DFT results

According to HSE06@PBE, thallium indium disulfide-II ([0001]–[11-20] shear strain: +4.5%) has a calculated energy gap of 0.9 eV. Measurements on unstrained TlInS2 (monoclinic layered, C2/c) find a band gap of 2.23 eV (300 K, optical measurements). According to MS2, the tin germanide SnGe$_7$ [P3m1, trigonal] (+1.5% equibiaxial strain in (0001)) has a calculated energy gap of 0.0 eV. When SnGe7 (alloy, Fd-3m) is measured, the band gap is 0.44 eV (film, 295 K, micro-photoluminescence peak of the direct band-edge emission). At the HSE06+D3(BJ)-ATM level, the barium zirconium titanium oxide Ba$_3$ZrTi$_2$O$_9$ [Amm2, orthorhombic] (+1% equibiaxial strain in (001)) shows a calculated energy gap of 3.6 eV. At the r2SCAN level, Pb2HfTiO6 [Pmm2] shows a calculated energy gap of 2.7 eV. According to PBE0@PBE, MgH$_2$MoO$_5$ [P-1, triclinic] (uniaxial ε_[001] = +2%, ε$_⊥$ = 0) has a calculated energy gap of 6.6 eV. According to r2SCAN0, Hg$_3$Cu$_6$As$_4$S$_{12}$ [R3, rhombohedral] (uniaxially strained by +1.5% along [0001]) has a calculated energy gap of 2.1 eV. At the HSE06@PBE level, 2H-silicon carbide [P6$_3$mc, hexagonal] (+2% equibiaxial strain in (11-20)) shows a calculated energy gap of 3.1 eV. In the lab, unstrained SiC (2H, P63mc) shows a band gap of 3.2 eV. According to PBE, the Co-Ga-Al compound Co$_2$GaAl [P4/mmm, tetragonal] (+2% equibiaxial strain in (110)) has a calculated energy gap of 0.0 eV. According to GW (G0W0 from PBE), Al$_2$InP$_2$As [P3m1, trigonal] ([1-100]–[11-20] shear strain: +2.25%) has a calculated energy gap of 1.1 eV. At the PBEsol level, B4 magnesium oxide (keeping the ZnO lattice) shows a calculated energy gap of 3.6 eV. In experiments on unstrained MgO (Fm-3m), the band gap is 7.8 eV. At the r2SCAN+D4 level, BiSbSeTe$_2$ [P2$_1$/m, monoclinic] (+1.6% equibiaxial strain in (010)) shows a calculated energy gap of 0.3 eV. According to GW (G0W0 from PBE), AlGa$_2$PAs$_2$ [P3m1, trigonal] (-1.5% equibiaxial strain in (11-20)) has a calculated energy gap of 1.5 eV. At the r2SCAN level, chalcopyrite copper gallium sulfide [I-42d, tetragonal] (initial symmetry: Cc (No. 9)) shows a calculated energy gap of 1.2 eV. Experimentally, it has a band gap of 2.43 eV (chalcopyrite, 300 K). At the PBE level, the potassium lithium niobium oxide KLiNb$_2$O$_6$ [R3, rhombohedral] shows a calculated energy gap of 2.7 eV. According to HSE06@PBE, MgCd2ZnTe4 [I-4] (+1% biaxial strain in the (001) plane) has a calculated energy gap of 1.7 eV. At the HSE06@PBE level, vacancy-ordered double perovskite rubidium hexabromostannate [Fm-3m, cubic] shows a calculated energy gap of 2.3 eV.